* YAgSe2 in I41md: HSEsol magnetization M 0.0 Bohr magnetons per atom
* ZnCo3Fe8O16 in P1: r²SCAN+U magnetization M 0.5 Bohr magnetons per atom
* Mn2TiO4 (manganese orthotitanate) in R3m: r²SCAN+U magnetization M 0.0 Bohr magnetons per atom [lab value: Mn2TiO4 (spinel, Fd-3m): saturation moment per atom 0.071 μB (4.2 K, saturation)]
* ordered MnI1.5Br0.5 in P3m1: r²SCAN+rVV10 (remark: the magnetic order is undecided) magnetization M 0.0 Bohr magnetons per atom
* KVF6 (potassium hexafluorovanadate(V)) in R-3m: DFT (PBE) magnetization M 0.0 Bohr magnetons per atom
* Ba2CoWO6 in Fm-3m: DFT (PBE) magnetization M 0.0 Bohr magnetons per atom [lab value: saturation moment per atom 0.21 μB (in a saturating field, 1.6 K, pulsed-field magnetization)]
* Tm5Al2Si in Fmmm: DFT (r2SCAN) (remark: 4f moments left out) magnetization M 0.0 Bohr magnetons per atom
* Br (bromine) in Immm: r²SCAN+D3 magnetization M 0.0 Bohr magnetons per atom